Computed values

When unstrained Mn3TeO6 (Mg3TeO6 type, R-3) is measured, a = 8.875, c = 10.68 Å (X-ray diffraction) and the density is 5.19 g/cm³ (pycnometry). Within GGA-PBE, manganese orthotellurate (Mn₃TeO₆) (R3̄, #148) (-2% (0001) biaxial strain) (remark: not the ground state) is found to have a cell parameter a of 8.760 Å, a unit-cell parameter c of 11.09 Å, a density of 5.253 g cm⁻³, an average nearest-neighbour interatomic distance of 2.005 Å, a minimum distance from O to its nearest neighbors of 1.963 Å and a d_max from O to its first coordination shell of 2.235 Å. As measured, FeCo (Pm-3m) has a saturation moment per atom of 2.42 μB (ordered alloy). Within revPBE, FeCo (P2₁/m, #11) is found to have a total magnetic moment per atom of 2.15 μB per atom. ordered Hf₀.₇₅Ti₀.₂₅O₂ (I4̄2m, #121) (at 4 GPa) was studied in GGA-PBEsol, where its average volume per atom equals 10.6 Å^3/atom. Within HSE, MnPbSe₂ (I4₁/amd, #141) is found to have a calculated band gap of 1.05 eV. TaSbO₅ (I4mm, #107) was studied in rSCAN, where its CBM effective mass equals 0.94 m_e. Within GGA-PBEsol, MnRbTe₂ (I4̄m2, #119) ((001) in-plane biaxial strain of +3%, no out-of-plane cell relaxation) is found to have a total magnetic moment per atom of 1.00 μB per atom. In experiments on SnPt3 (Pm-3m) at ambient pressure, the volume is 16.00 Å³/atom (diffraction). Within GGA-PBE, L12 SnPt₃ (Pm3̄m, #221) (at 2.5 GPa) is found to have an average volume per atom of 16.7 Å^3/atom. MoWS₂Se₂ (Pm, #6) was studied in GGA-PBEsol (remark: doubtful: it includes the strain energy of another functional's geometry), where its E_f equals -0.81 eV/atom. GaY₃N₄ (P3m1, #156) was studied in GGA-PBEsol, where its calculated band gap equals 0.89 eV. Within HSE06@PBE, SnSiO4 (P-6m2) is found to have a calculated direct band gap of 4.493 eV. Experimentally, unstrained GaN (P63mc) has a volume of 11.52 Å³/atom (diffraction). Within PBE+D3(BJ)-ATM, zinc-blende gallium(III) nitride (F4̄3m, #216) (+2.4% (001) biaxial strain) is found to have an average volume per atom of 11.8 Å^3/atom. When SiC (F-43m) is measured, the formation enthalpy is -65.3 kJ/mol (cubic, beta, 298.15 K). 3C-SiC (F-43m) was studied in GGA-PBEsol (remark: doubtful: it includes the strain energy of another functional's geometry), where its E_f equals -0.27 eV/atom. rhombohedral antimony (at 4 GPa) was studied in GGA-PBEsol, where its (V − V0)/V0 equals -7.262 %. Ti2GeSi3 (C222) (+1.5% uniaxial strain along [001], other dimensions held) was studied in GGA-PBE (remark: doubtful: the average over energy may be far from the value at the Fermi level itself, and can even change the other way), where its density of electronic states g(E) within roughly 0.4 eV on either side of the Fermi level equals 0.382 states/eV per atom. AlB₂N₃ (Cm, #8) was studied in GW (G0W0 from PBE), where its calculated direct band gap equals 4.988 eV. Within MACE-MPA-0 (machine-learned potential), Ga₅InAs₂N₈ (P4̄2m, #111) is found to have an E_f of 0.00 eV/atom. Within PW91, Sb4SeTe5 (C2/m) (-1.5% uniaxial strain along [100], other dimensions held) is found to have an E_strain of 0.646 meV atom⁻¹ and a uniaxial stress (tension positive) of -0.509 GPa. SnHfSrBaO₆ (P4₂/mmc, #131) was studied in GGA-PBEsol, where its softest optical mode frequency at q = 0 (negative if unstable) equals -130.1 cm^-1. Within PBE+D3(BJ), InTlNSb (P3m1) is found to have an average volume per atom of 23.9 Å^3/atom. Within GGA-PBEsol, TaLaBa₂O₆ (P4/mmm, #123) is found to have an average volume per atom of 16.4 Å^3/atom. ordered Cs₀.₅Li₀.₅Te (P6₃/mmc, #194) (at 1.5 GPa) was studied in GGA-PBEsol, where its softest optical mode frequency at q = 0 (negative if unstable) equals -36.82 cm^-1. A two-dimensional crystal of molybdenum ditelluride (MoTe₂) was studied in PET-OMat-S (machine-learned potential), where its mean 2D Young's modulus equals 73.31 N/m. NbTaHfN₃ (I4mm, #107) was studied in GGA-PBE, where its average volume per atom equals 11.1 Å^3/atom. ordered Sn₀.₂₅Ge₀.₃₇₅Si₀.₃₇₅ (P3m1, #156) (at 4 GPa) was studied in B3PW91, where its calculated band gap equals 0.00 eV. When Mg0.5Zn0.5O (alloy, P63mc) is measured, the band gap is 4.5 eV (film). Within GGA-PBEsol, ordered Mg₀.₅Zn₀.₅O (P3m1, #156) is found to have a calculated direct band gap of 1.542 eV. Within PBE0@PBE, Zr₂LaKO₆ (Pmm2, #25) is found to have a calculated band gap of 6.05 eV. 2H-tungsten telluride (P6₃/mmc, #194) (-4.5% (0001) biaxial strain) was studied in PBE0, where its calculated direct band gap equals 2.151 eV. HgPbSeTe (R3m, #160) was studied in PET-OMat-S (machine-learned potential), where its softest optical mode frequency at q = 0 (negative if unstable) equals 15.69 cm^-1. Within SevenNet-0 (machine-learned potential), V₂ZrN₃ (I4/mmm, #139) is found to have an E_f of -1.16 eV/atom. TaInCl₈ (P2, #3) (-0.75% (010) biaxial strain) was studied in HSE06@PBE, where its calculated direct band gap equals 4.202 eV. MgCdH3F (Amm2) was studied in GGA-PBEsol, where its softest optical mode frequency at q = 0 (negative if unstable) equals 63.72 cm^-1. Within PW91, rhombohedral aluminium carbide (-1.5% (0001) biaxial strain) is found to have a calculated direct band gap of 2.028 eV.